{"formula": "Ca₂OsH₆ (calcium osmium hydride)", "sg": "Fm3̄m, no. 225", "case": "(1 1 1) surface plane, 4.1 Å thin film", "xc": "PBEsol", "CBM depth below vacuum [eV]": 1.10}
{"formula": "cadmium telluride", "measured": "volume = 34.01 Å³/atom (diffraction)", "xc": "PBEsol", "volume per atom [Å^3/atom]": 34.3}
{"formula": "alpha-germanium monotelluride", "case": "neutral interstitial O atom, 32-atom simulation cell, Ge-rich chemical potentials", "xc": "r²SCAN", "remark": "doubtful: it includes the strain energy of another functional's geometry", "defect formation energy [eV]": -0.71}
{"formula": "Hf₂SnGeO₈", "sg": "Pm, no. 6", "xc": "MACE-MPA-0+D3(BJ) (machine-learned potential)", "volume per atom [Å^3/atom]": 11.2}
{"formula": "Li₃Al₂GaO₆ (lithium aluminum gallium oxide)", "sg": "C2/m, no. 12", "case": "(0 1 0) surface plane, 12.8 Å thin film", "xc": "r2SCAN+D4", "E_surf [J m⁻²]": 2.39}
{"formula": "Au", "sg": "Fm-3m", "case": "(111) surface, 11.8 Å film", "xc": "revPBE", "density of states within about 0.2 eV of the Fermi energy [states/eV per atom]": 0.305}
{"formula": "B1 lead(II) telluride", "measured": "bulk modulus = 38.9 GPa (NaCl-type, 298 K, X-ray diffraction)", "xc": "SevenNet-l3i5 (machine-learned potential)", "incompressibility [GPa]": 39}
{"formula": "WMoS₂Se₂", "sg": "Cm, no. 8", "xc": "PBE+D3(BJ)", "volume per atom [Å^3/atom]": 18.6}